First-principles data

crystal	symmetry	observed	method	bulk modulus [GPa]
Zn4CuSc5	P4/mmm, tetragonal	-	PBEsol	86
Al5Ni2RhRu2	P4mm, tetragonal	-	PBEsol	197
Sr2NaO6I	Fm-3m, cubic	-	MACE-MPA-0 (machine-learned potential)	80
Al3CuNi3	R3m, rhombohedral	-	PET-OMat-S (machine-learned potential)	129
CdLi2SiTe3Se	Cm, monoclinic	-	PET-OMAD-S (machine-learned potential)	31
CuLaBaS3	P2_1/m, monoclinic	-	MACE-MPA-0 (machine-learned potential)	47
CuLiNa10As4	P2/m, monoclinic	-	PET-MAD-S 1.6 (machine-learned potential)	24
ThSe2Cl2	C2/m, monoclinic	-	PET-MAD-S 1.6+D3(BJ) (machine-learned potential)	18
CdNa2GeO4	I-4, tetragonal	-	PBEsol	67
Ga6FeY2	Fm-3m, cubic	-	PET-OMat-S (machine-learned potential)	79
Al2Ga2PSb3	Amm2	-	PBEsol	58
ZrTi2VN4	R-3m	-	PBEsol	297
InCuPdTi	F-43m, cubic	-	PBEsol	150
Al6Ta	I4/mmm, tetragonal	-	PBEsol	102
MoW3Ta	Fmm2, orthorhombic	-	PET-MAD-S 1.6 (machine-learned potential)	209
Zr7HfC4N	R3m, rhombohedral	-	PET-MAD-S 1.6 (machine-learned potential)	135
AlZn4	C2/m, monoclinic	-	PET-OMAD-S (machine-learned potential)	83
gallium(II) selenide	Fm-3m, cubic	GaSe (P-6m2): bulk modulus = 28.6 GPa (the Reuss average, which is a lower bound, from measured elastic constants)	MACE-MPA-0 (machine-learned potential)	57
GaNi8Pt2	C2/m, monoclinic	-	PBEsol	229
Ca2Sr5	C2/c, monoclinic	-	PET-OMAD-S (machine-learned potential)	13
K2SBr6	Fm-3m	-	PET-MAD-S 1.6+D3(BJ) (machine-learned potential)	18
SnNb2	I4/mmm, tetragonal	-	MACE-MPA-0 (machine-learned potential)	163
Ru2VMg	P4/mmm, tetragonal	-	PET-MAD-S 1.6 (machine-learned potential)	170
Sn2MoReW2	Cmcm, orthorhombic	-	PBEsol	169